First-principles data

Formula, Space group, System, Functional, Remark, top zone-centre optical mode [cm⁻¹], experimental value
tetragonal Al₃PTe₂, No. 139, -, DFT (r2SCAN), doubtful: this method may have relaxed the cell to another structure than the given one; without LO-TO splitting, 416, -
kesterite-type Cu₂ZnGeS₄, -, -, DFT (r2SCAN), without LO-TO splitting, 367, -
orthorhombic Mg₃SSe₂, No. 71, -, DFT (PBEsol), without LO-TO splitting, 261, -
SiP, C2/m, +1.5% uniaxial strain along [010], PET-MAD-S 1.6+D3(BJ) (machine-learned potential), without LO-TO splitting, 523, unstrained SiP (Cmc21): highest zone-centre phonon = 554 cm⁻¹ (polarised Raman)
CSi5, P3m1, -, PET-OMAD-S (machine-learned potential), without LO-TO splitting, 727, -
Heusler TiCo₂Ga, -, +4.5% biaxial (001) strain at constant perpendicular cell length, SevenNet-l3i5 (machine-learned potential), without LO-TO splitting, 155, -
Ru5Ni, P-6m2, -, MACE-MPA-0 (machine-learned potential), without LO-TO splitting, 234, -
tetragonal AgCuGa₂Se₄ (silver copper gallium selenide), No. 82, pressure: 4 GPa, DFT (r2SCAN), without LO-TO splitting, 270, -
orthorhombic InGa₆As₅Sb₂, No. 44, (001)-plane biaxial strain: +2%, PET-OMAD-S (machine-learned potential), without LO-TO splitting, 247, -
CaAl3Zn, I4mm, -, SevenNet-0 (machine-learned potential), without LO-TO splitting, 305, -
tetragonal Ag₂CuSiTe₄, No. 121, -, PET-OMAD-S (machine-learned potential), without LO-TO splitting, 324, -
trigonal Ba-La-Ni-Bi compound BaLaNi₂Bi₂, No. 164, -, SevenNet-l3i5 (machine-learned potential), without LO-TO splitting, 148, -
SnZr2Se3S3, P1, -, r2SCAN+D3(BJ), without LO-TO splitting, 317, -
CaScPt2Al, I-4m2, -, PET-OMAD-S (machine-learned potential), without LO-TO splitting, 321, -
monoclinic ScAlO₃ (scandium aluminum oxide), No. 11, -, DFT (r2SCAN), without LO-TO splitting, 816, -
rhombohedral AgKH₂ (silver potassium hydride), No. 160, -, DFT-LDA, without LO-TO splitting, 1078, -
YZn2Ga2, I4/mmm, -, MACE-MPA-0 (machine-learned potential), without LO-TO splitting, 252, -
orthorhombic Ti-Zn compound TiZn₅, No. 65, -, hybrid DFT (HSE06), without LO-TO splitting, 266, -
cubic MgO₂ (magnesium oxide), No. 205, -3% uniaxial strain parallel to [001], WC, without LO-TO splitting, 897, -
orthorhombic ordered Sc₀.₂₅Al₀.₅Ga₀.₂₅N, No. 25, -, DFT (r2SCAN), without LO-TO splitting, 718, -
trigonal In₂B₄As₃Bi₃, No. 156, in the unit cell of In₂B₄As₃Sb₃, PET-OMAD-S (machine-learned potential), without LO-TO splitting, 659, -
tetragonal ZrMoN (zirconium molybdenum nitride), No. 129, pressure: 4 GPa, MACE-MPA-0 (machine-learned potential), without LO-TO splitting, 560, -
Mg3ZnO4, C2/m, -, DFT (r2SCAN), without LO-TO splitting, 571, -
cubic Ca₆ZrSe₈ (calcium zirconium selenide), No. 225, (001)-plane biaxial strain: -1.5%, DFT (r2SCAN), without LO-TO splitting, 271, -
Pb4GeSn3, P2, -, DFT (PBEsol), without LO-TO splitting, 187, -
hexagonal GeO₂, -, [11̄00]–[112̄0] shear strain: +6.75%, DFT (r2SCAN), without LO-TO splitting, 946, unstrained GeO2 (P3121): highest zone-centre phonon = 960 cm⁻¹ (Raman)
orthorhombic MgSeO₄, No. 31, -, DFT (PBEsol), without LO-TO splitting, 921, -
rhombohedral Cs₄BeSb₂ (cesium beryllium antimonide), No. 166, -, DFT (r2SCAN), without LO-TO splitting, 707, -
monoclinic CdZn₂SeTe₂, No. 3, "+2.4% strain along the [010] axis, no transverse cell relaxation", DFT-LDA, without LO-TO splitting, 198, -
CeSnO4, P4/mmm, -3% biaxial strain in the (001) plane, SevenNet-l3i5 (machine-learned potential), without LO-TO splitting, 596, -
hexagonal Ru₂Si (ruthenium silicide), No. 189, -, DFT (r2SCAN), without LO-TO splitting, 465, -
monoclinic ordered In₀.₅Al₀.₅Cl₃, No. 5, (001)-plane biaxial strain: +0.5%, PET-MAD-S 1.6+D3(BJ) (machine-learned potential), without LO-TO splitting, 372, -